Crystal, Symmetry, System, Functional, Remark, Result, lab value
C1 N2 Nb2 Ti2, "Imm2, orthorhombic", -, GGA-PBEsol, -, wavenumber of the lowest-lying optical phonon at the Brillouin zone centre (negative if imaginary) 175.2 cm⁻¹; EPC constant λ 0.559; electron mean free path at room temperature 3.510 nm, -
Al2 Mg1 S4, "P-42m, tetragonal", -, mTASK, -, calculated electronic band gap 4.91 eV, "Al2 Mg1 S4 (Pnma): band gap 4.14 eV (single crystal, 300 K, optical energy gap)"
Ba2 La1 O6 Ta1, "C2/m, monoclinic", -, GGA-PBEsol, without LO-TO splitting, maximum zone-center phonon frequency (no LO-TO splitting) 773 cm⁻¹, -
ordered InP0.6As0.4, "C2, monoclinic", -, HLE16, -, me* 0.06 m_0, -
AgMnO2, C2/m, "+2% biaxial strain in the (100) plane, other dimensions held", HISS, not the ground state, calculated electronic band gap 2.69 eV, "unstrained AgMnO2 (C2/m): band gap 1.43 eV (powder, indirect optical transition)"
CdZnSeTe, P3m1, -3% biaxial strain in the (0001) plane, r²SCAN+D3(BJ)+SOC, -, "elastic strain energy 14.94 meV/atom; average in-plane normal stress (+ tensile, − compressive) -2.939 GPa", -
Mo1 Ni1 O3, "R-3, rhombohedral", -, GGA-PBEsol, -, average DOS within approximately ±0.2 eV of the Fermi level 0.369 states/eV per atom; degree of spin polarisation around EF 31.52 %; largest local spin magnetic moment μ_spin 1.087 Bohr magnetons, -
NiAs-type SnCu, P63/mmc, -, r²SCAN+rVV10, -, atomic volume 18.4 Å3/atom, volume 19.33 Å³/atom (diffraction)
As1 F6 K1, "R-3, rhombohedral", +3% uniaxial strain along [0001], r²SCAN, -, elastic strain energy 1.322 meV/atom; axial stress under uniaxial loading (tensile positive) 0.958 GPa, -
Al1 Bi1 O6 Sr2, "I4/m, tetragonal", -, AFQMC, -, E_coh 5.089 eV/atom, -
CdHg2Zn2Se5, I-4m2, +1% biaxial strain in the (001) plane, r²SCAN, -, out-of-plane strain ε⊥ for the (001) orientation -1.348 %, -
Ba1 Ni2 P2, "I4/mmm, tetragonal", +3.6% biaxial strain in the (001) plane, GGA-PBEsol, without LO-TO splitting, maximum zone-center phonon frequency (no LO-TO splitting) 329 cm⁻¹, -
Si5GeS12, C2, -, HSE, -, calculated electronic band gap 3.88 eV, -
Ag1 La2 Y1, "I-4m2, tetragonal", -, r²SCAN+SOC, -, average vF 2.610 10⁵ m/s, -
Al1 Ru4 Sn3, "Im-3m, cubic", -, SCAN, -, average DOS within approximately ±0.4 eV of the Fermi level 0.225 states/eV per atom, -
MgLu2RhO6, R-3, -, r²SCAN, -, total magnetic moment per atom 0.10 Bohr magnetons per atom, -